Simulation summary

At the GGA-PBEsol level, tetragonal NiNa5SO2 [P4/mmm] shows a spin polarization ratio near the Fermi energy of -100 % and a largest single-site spin moment (m_max) of 0.778 Bohr magnetons.
At the MACE-MPA-0 (machine-learned potential) level, tetragonal VSrSb2 [I4/mmm] ((110) in-plane biaxial strain of -0.5%) shows an average volume per atom of 27.6 Å3/atom.
According to r²SCAN, BiAgCs2Cl6 double perovskite [Fm-3m] ((111) in-plane biaxial strain of -2.4%) has an a-axis lattice constant of 10.74 Å, a density ρ of 4.277 g/cm^3, an average nearest-neighbor distance of 2.885 Å, a shortest Cl–X distance (X in the first shell) of 2.671 Å, a largest Cl–ligand distance in the first coordination shell of 2.697 Å and a strain perpendicular to the (111) plane of 2.788 %. Experiment gives unstrained BiAgCs2Cl6 (Fm-3m) a = 10.775 Å (powder X-ray diffraction at room temperature).
At the LAK level, orthorhombic Nb3TaCN3 [Pmm2] shows an average volume per atom of 11.3 Å3/atom.
At the GGA-PBEsol level, orthorhombic AgLi2Cl3 [Immm] ((100) in-plane biaxial strain of +0.8%) shows a largest Li–ligand distance in the first coordination shell of 2.644 Å and a strain perpendicular to the (100) plane of -0.782 %.
According to GGA-PBE, orthorhombic GeSiCSn [Pmm2] has a density of states within about 0.2 eV of the Fermi energy of 0.285 states/eV per atom and a ⟨v_F⟩ of 8.194 10⁵ m/s.
At the PBE+D3(BJ) level, hexagonal MoTaS4 [P-6m2] ((0001) in-plane biaxial strain of -2.4%) shows an a-axis lattice constant of 3.151 Å, a lattice parameter c of 12.07 Å, a density ρ of 6.486 g/cm^3, an average nearest-neighbor distance of 2.418 Å, a shortest Ta–X distance (X in the first shell) of 2.437 Å and a largest Ta–ligand distance in the first coordination shell of 2.437 Å.
At the MACE-MPA-0 (machine-learned potential) level, monoclinic TiNb2HfC4 [C2/m] shows an average volume per atom of 11.4 Å3/atom.
According to GGA-PBE, monoclinic AlGaIn2O6 [Cm] ((001) in-plane biaxial strain of +3%) has a strain-induced change in total energy of 11.96 meV per atom and an average of the two in-plane principal stresses (tension taken as positive) of 5.569 GPa.
At the GGA-PBE level, orthorhombic Ta3N5 [Cmcm] ((001) in-plane biaxial strain of -0.8%) shows an a-axis lattice constant of 3.875 Å, a b of 10.23 Å, a lattice parameter c of 10.41 Å, a density ρ of 9.865 g/cm^3, an average nearest-neighbor distance of 1.998 Å and a shortest N–X distance (X in the first shell) of 1.953 Å. As measured, Ta3N5 (Cmcm) has a = 3.886, b = 10.212, c = 10.262 Å (diffraction, on the paper's own axes). As measured, unstrained Ta3N5 (Cmcm) has a density of 9.85 g/cm³.
At the GGA-PBE level, tetragonal ZnMgO2 [P-4m2] ((001) in-plane biaxial strain of +1.5%) shows an average volume per atom of 12.3 Å3/atom.
According to DFT-LDA, trigonal B3PAsSb [P3m1] has a C13 of 39.98 GPa, a C33 of 338.0 GPa, a C44 of 110.7 GPa, a ν_VRH of 0.154, an empirically predicted hardness H_V of 18.46 GPa and a longitudinal acoustic velocity (polycrystalline average) of 7.619 km s⁻¹.
At the GGA-PBEsol level, trigonal SnVSr2S6 [P-3m1] shows an a-axis lattice constant of 6.558 Å, a lattice parameter c of 5.923 Å, a density ρ of 4.044 g/cm^3, an average nearest-neighbor distance of 2.587 Å, a shortest Sr–X distance (X in the first shell) of 3.263 Å and a largest Sr–ligand distance in the first coordination shell of 3.281 Å.
According to PET-OMat-S (machine-learned potential), orthorhombic Ga4PAs2Sb [Pmm2] has a bulk modulus K of 57 GPa.
According to GGA-PBE, a two-dimensional structure of WTaS4 has a ΔE_f of -0.94 eV/atom.
According to SevenNet-l3i5 (machine-learned potential), PbTi2SnO6 [P4/mmm] (at 12 GPa) has an average volume per atom of 11.7 Å3/atom.
At the PET-OMat-S (machine-learned potential) level, trigonal NaAgClBr [P3m1] shows a ΔE_f of -1.12 eV/atom.
According to MACE-MPA-0 (machine-learned potential), monoclinic NbTaY2O8 [C2] (under uniaxial strain of +1.2% in the [100] direction) has an average volume per atom of 12.8 Å3/atom.
At the GGA-PBE level, monoclinic Nb2ScLaO8 [C2] shows an average volume per atom of 12.7 Å3/atom.
At the r²SCAN level, a two-dimensional structure of AsSb3Se3Te3 (remark: doubtful) shows an ionization potential of 5.29 eV.
According to PBEsol+D3(BJ), rock-salt GeC [Fm-3m] has a density of states within about 0.2 eV of the Fermi energy of 0.416 states/eV per atom and a ⟨v_F⟩ of 7.159 10⁵ m/s.
At the rSCAN level, a two-dimensional structure of MoWSe4 (under an in-plane biaxial strain of +3%) shows a calculated E_g^dir of 1.273 eV.
According to GGA-PBEsol, NaCl-type NaH has a bulk modulus K of 24 GPa. In the lab, NaH (Fm-3m) shows a bulk modulus of 19.4 GPa (powder, high-pressure X-ray diffraction).
At the MACE-MPA-0 (machine-learned potential) level, monoclinic GaInO3 [Cm] ((100) in-plane biaxial strain of -1.5%) shows a strain-induced change in total energy of 2.718 meV per atom and an average of the two in-plane principal stresses (tension taken as positive) of -2.255 GPa.
At the DFT-LDA level, Zr4CN3 [Cmmm] (+0.75% biaxial strain in the (001) plane) shows a density of states within about 0.2 eV of the Fermi energy of 0.290 states/eV per atom.
According to TPSS, Hf3NbSe8 [Pm-3m] (at 4.5 GPa) (remark: doubtful: the average over energy may be far from the value at the Fermi level itself, and can even change the other way) has a density of states within about 0.4 eV of the Fermi energy of 0.591 states/eV per atom.
According to GGA-PBEsol, cubic Sn3SiGe4 [P-43m] ((001) in-plane biaxial strain of -0.8%) has a density of states within about 0.2 eV of the Fermi energy of 0.041 states/eV per atom.
At the MACE-MPA-0 (machine-learned potential) level, orthorhombic Zr3CN2 [Immm] shows an average volume per atom of 12.5 Å3/atom.
According to PBEsol+D3, trigonal AlGaN2 [P3m1] (under uniaxial strain of -2% in the [1-100] direction) has a calculated E_g^dir of 2.566 eV.
According to GGA-PBEsol, tetragonal Cu2NF [P-4m2] (5 GPa) has an average volume per atom of 11.0 Å3/atom.
At the GGA-PBE level, monoclinic GeSiO4 [P2] shows a density ρ of 3.299 g/cm^3, an average nearest-neighbor distance of 1.669 Å, an a-axis lattice constant of 5.610 Å, a b of 5.042 Å, a lattice parameter c of 8.792 Å and a lattice parameter β (conventional cell) of 90.08 degrees.
At the PET-MAD-S 1.6+D3(BJ) (machine-learned potential) level, GeS2 [P42/nmc] (-3% biaxial strain in the (001) plane) shows a strain-induced change in total energy of 16.86 meV per atom and an average of the two in-plane principal stresses (tension taken as positive) of -4.197 GPa.